* Zn2AuEuGe in No. 42: MACE-MPA-0 (machine-learned potential) atomic volume 20.6 Å^3/atom
* MgPd2 in Pnma: r2SCAN atomic volume 15.3 Å^3/atom
* HgAg2SiSe4 in No. 121: PBEsol atomic volume 25.1 Å^3/atom
* BiSrAs in No. 63: MACE-MPA-0 (machine-learned potential) atomic volume 30.9 Å^3/atom
* InMo4CrV6 in No. 44: PBEsol atomic volume 14.1 Å^3/atom
* SnRu5Hf4 in No. 123: MACE-MPA-0 (machine-learned potential) atomic volume 17.0 Å^3/atom
* Al2PdPt2Zr3Mg in No. 38: PET-OMAD-S (machine-learned potential) atomic volume 17.7 Å^3/atom
* ZrY2Mg6 in No. 191: WC atomic volume 24.2 Å^3/atom
* Zn4RhY in No. 216: PBEsol atomic volume 15.1 Å^3/atom
* BaCu2Te2 in Pnma: r2SCAN atomic volume 25.9 Å^3/atom
* anti-CdCl2-type Cs2O in No. 166: SevenNet-l3i5 (machine-learned potential) atomic volume 36.2 Å^3/atom [experiment: volume 33.10 Å³/atom (diffraction)]
* Sn2SeSO10 in No. 5: MACE-MPA-0 (machine-learned potential) atomic volume 14.6 Å^3/atom
* Cd5STe4 in No. 44: r2SCAN atomic volume 33.0 Å^3/atom
* Al3AgNi2 in No. 123: AM05 atomic volume 13.1 Å^3/atom
* Ga3PtRu2 in No. 123: r2SCAN atomic volume 13.9 Å^3/atom
* Cu6Pd2Au3Pt in No. 107: PET-OMat-S (machine-learned potential) atomic volume 14.2 Å^3/atom
* KNa3Nb4O12 in Im-3m: SevenNet-l3i5+D3(BJ) (machine-learned potential) atomic volume 12.8 Å^3/atom
* LaBaNSe in No. 29: r2SCAN atomic volume 30.4 Å^3/atom
* Rb2NaIrCl6 in P-3m1: HSE06 atomic volume 29.9 Å^3/atom
* MnTlCs2Cl6 in No. 225: PBEsol atomic volume 29.4 Å^3/atom
* Sr4ZnIn in P4/mmm: PBEsol atomic volume 36.9 Å^3/atom
* RbCuF3 in I4/mcm: HSE03 atomic volume 15.1 Å^3/atom
* La2Cu3Al in P63/mmc: r2SCAN atomic volume 19.4 Å^3/atom
* AgTiZr in No. 107: PBEsol atomic volume 18.6 Å^3/atom